w-InN
functional: DFT-PBE
remark: without LO-TO splitting
highest-frequency Γ mode without LO–TO splitting: 540 cm-1
measured: InN (F-43m): highest zone-centre phonon 457 cm⁻¹ (film, Raman scattering)

delafossite CuFeO2
functional: rVV10
remark: the same as without the splitting, since it is a metal in rVV10
highest Γ phonon frequency (with NAC): 648 cm-1

Tl2TeBr6 (P4/mnc), after r2SCAN+rVV10 structural relaxation
functional: G₀W₀@r2SCAN, plus r2SCAN's shift by spin-orbit coupling
calculated bandgap energy: 3.07 eV
measured: optical gap 2.06 eV (optical)

SrSn2Se4 (Fdd2)
functional: DFT-r2SCAN
remark: it relaxed far from the starting structure
formation energy from the elements: -0.96 eV per atom